DFT results

compound	symmetry	theory	remark	result	expt.
CrGeTe3	R-3, No. 148	PBE	-	maximum local moment m_max 3.02 μ_B; magnetization 0.22 T; FM stabilisation energy against the most favourable competing order 1 meV per magnetic atom	ordered moment 3 μB (layered van der Waals crystal, ferromagnetic, single crystal, for Cr, 10 K, magnetization), net moment 0.6 μB/atom (roughly, at 2 K, by SQUID magnetometry, on a single crystal)
Na6Ni3Sn7O20	P-1, No. 2	r2SCANh	-	maximum local moment m_max 1.69 μ_B; magnetization 0.05 T; FM stabilisation energy against the most favourable competing order -1 meV per magnetic atom	-
LaMnNi3Cu	P63/mmc, No. 194	r²SCAN	-	maximum local moment m_max 3.57 μ_B; magnetization 0.57 T; spin polarization ratio at the Fermi energy (absolute value) 34 %; FM stabilisation energy against the most favourable competing order 82 meV per magnetic atom	-
Mn3Rh4As	Im-3m, No. 229	r²SCAN	-	maximum local moment m_max 3.92 μ_B; magnetization 1.46 T; spin polarization ratio at the Fermi energy (absolute value) 87 %; FM stabilisation energy against the most favourable competing order 46 meV per magnetic atom	-
Co7Ga	P-6m2, No. 187	r²SCAN	-	maximum local moment m_max 1.93 μ_B; magnetization 1.61 T; spin polarization ratio at the Fermi energy (absolute value) 60 %; FM stabilisation energy against the most favourable competing order 123 meV per magnetic atom	-
full-Heusler HfMnRh2	-	PBEsol	-	maximum local moment m_max 3.79 μ_B; magnetization 0.90 T; spin polarization ratio at the Fermi energy (absolute value) 44 %; FM stabilisation energy against the most favourable competing order 32 meV per magnetic atom	-
ZnMnRhO4	Imma, No. 74	r²SCAN	-	maximum local moment m_max 3.35 μ_B; magnetization 0.00 T; FM stabilisation energy against the most favourable competing order -43 meV per magnetic atom	-
Mn2Ni3Ge3	P63/mcm	r²SCAN	-	maximum local moment m_max 3.69 μ_B; magnetization 0.82 T; spin polarization ratio at the Fermi energy (absolute value) 11 %; FM stabilisation energy against the most favourable competing order 25 meV per magnetic atom	-
GdPd7	Fm-3m	r²SCAN	the magnetic order is undecided	maximum local moment m_max 6.99 μ_B; magnetization 0.62 T; spin polarization ratio at the Fermi energy (absolute value) 9 %; FM stabilisation energy against the most favourable competing order 0.0 meV per magnetic atom	-
Cs4FeCr3O8	P-4, No. 81	r2SCAN+U	-	maximum local moment m_max 3.66 μ_B; magnetization 0.16 T; spin polarization ratio at the Fermi energy (absolute value) 100 %; FM stabilisation energy against the most favourable competing order -105 meV per magnetic atom	-
Mn2VO5	P-1, No. 2	r2SCAN+U	-	maximum local moment m_max 4.04 μ_B; magnetization 1.23 T; FM stabilisation energy against the most favourable competing order 3.8 meV per magnetic atom	-
Mn2IrP2	P42/nmc, No. 137	r²SCAN	-	maximum local moment m_max 3.43 μ_B; magnetization 0.00 T; spin polarization ratio at the Fermi energy (absolute value) 0.0 %; FM stabilisation energy against the most favourable competing order -74.3 meV per magnetic atom	-
MnPt3Sb8	R-3, No. 148	r²SCAN	-	maximum local moment m_max 3.51 μ_B; magnetization 0.00 T; spin polarization ratio at the Fermi energy (absolute value) 0.0 %; FM stabilisation energy against the most favourable competing order -18 meV per magnetic atom	-
Tl7Mn2F11	Amm2, No. 38	r2SCAN+U	-	maximum local moment m_max 4.23 μ_B; magnetization 0.00 T; FM stabilisation energy against the most favourable competing order -13.3 meV per magnetic atom	-
Fe5Co4Si3	P-3m1, No. 164	r²SCAN	-	maximum local moment m_max 2.91 μ_B; magnetization 1.44 T; spin polarization ratio at the Fermi energy (absolute value) 94 %; FM stabilisation energy against the most favourable competing order 57 meV per magnetic atom	-
KVTe2	P-3m1, No. 164	r2SCAN+rVV10	the magnetic order is undecided	maximum local moment m_max 2.23 μ_B; magnetization 0.20 T; spin polarization ratio at the Fermi energy (absolute value) 92 %; FM stabilisation energy against the most favourable competing order 2 meV per magnetic atom	-
Co3S4	P-3m1, No. 164	r²SCAN	-	maximum local moment m_max 1.59 μ_B; magnetization 0.33 T; spin polarization ratio at the Fermi energy (absolute value) 81 %; FM stabilisation energy against the most favourable competing order 18 meV per magnetic atom	-
YNp2CN2	P4/nmm	r²SCAN	the magnetic order is undecided	maximum local moment m_max 2.93 μ_B; magnetization 0.00 T; spin polarization ratio at the Fermi energy (absolute value) 0.0 %; FM stabilisation energy against the most favourable competing order -62 meV per magnetic atom	-
LaOsTcO6	P-31c, No. 163	r²SCAN	-	maximum local moment m_max 1.63 μ_B; magnetization 0.00 T	-
CoTiVS4	Cm, No. 8	r²SCAN	-	maximum local moment m_max 2.05 μ_B; magnetization 0.00 T; FM stabilisation energy against the most favourable competing order -82 meV per magnetic atom	-
MnNi3H2	P4/mmm	r²SCAN	-	maximum local moment m_max 3.33 μ_B; magnetization 1.20 T; spin polarization ratio at the Fermi energy (absolute value) 16 %; FM stabilisation energy against the most favourable competing order 49.5 meV per magnetic atom	-
O'3-NaNiO2	C2/m	r2SCAN+U	-	maximum local moment m_max 1.00 μ_B	ordered moment 1 μB (monoclinic Jahn-Teller distorted layered structure, powder, for Ni, neutron diffraction)
Eu2Bi2Te2S3	P-3m1, No. 164	r2SCAN+rVV10	the magnetic order is undecided	maximum local moment m_max 6.79 μ_B; magnetization 0.62 T; spin polarization ratio at the Fermi energy (absolute value) 80 %; FM stabilisation energy against the most favourable competing order 0.0 meV per magnetic atom	-
Sr3TcO6	P21/c, No. 14	PBE	-	maximum local moment m_max 0.54 μ_B; magnetization 0.08 T; spin polarization ratio at the Fermi energy (absolute value) 100 %; FM stabilisation energy against the most favourable competing order 15 meV per magnetic atom	-
Mn9O10	P2	r2SCAN+U	-	maximum local moment m_max 4.01 μ_B; magnetization 0.14 T; FM stabilisation energy against the most favourable competing order -92 meV per magnetic atom	-
CrNiP2	P63/mmc, No. 194	r²SCAN	-	maximum local moment m_max 1.21 μ_B; magnetization 0.00 T; spin polarization ratio at the Fermi energy (absolute value) 0.0 %; FM stabilisation energy against the most favourable competing order -17 meV per magnetic atom	-
CsLaFe2O5	P21/c	r2SCAN+U	-	maximum local moment m_max 3.64 μ_B; magnetization 0.00 T; FM stabilisation energy against the most favourable competing order -215.8 meV per magnetic atom	-
ZrMnSbN	P4/nmm, No. 129	r2SCAN+rVV10	-	maximum local moment m_max 3.85 μ_B; magnetization 0.00 T; spin polarization ratio at the Fermi energy (absolute value) 0.0 %; FM stabilisation energy against the most favourable competing order -246 meV per magnetic atom	-
BaMgSb	P4/nmm, No. 129	r2SCAN+rVV10	-	maximum local moment m_max 0.27 μ_B; magnetization 0.11 T; spin polarization ratio at the Fermi energy (absolute value) 65 %	-
CrF2	P21/c, No. 14	r2SCAN+U	-	maximum local moment m_max 3.12 μ_B; magnetization 1.19 T; FM stabilisation energy against the most favourable competing order 2.3 meV per magnetic atom	ordered moment 4 μB (distorted rutile, for Cr)
MnAuF5	C2/c, No. 15	r2SCAN+U	-	maximum local moment m_max 3.92 μ_B; magnetization 0.00 T; spin polarization ratio at the Fermi energy (absolute value) 0.0 %; FM stabilisation energy against the most favourable competing order -18 meV per magnetic atom	-
CuFeVO5	C2/c, No. 15	r2SCAN+rVV10	-	maximum local moment m_max 3.81 μ_B; magnetization 0.00 T; FM stabilisation energy against the most favourable competing order -56 meV per magnetic atom	-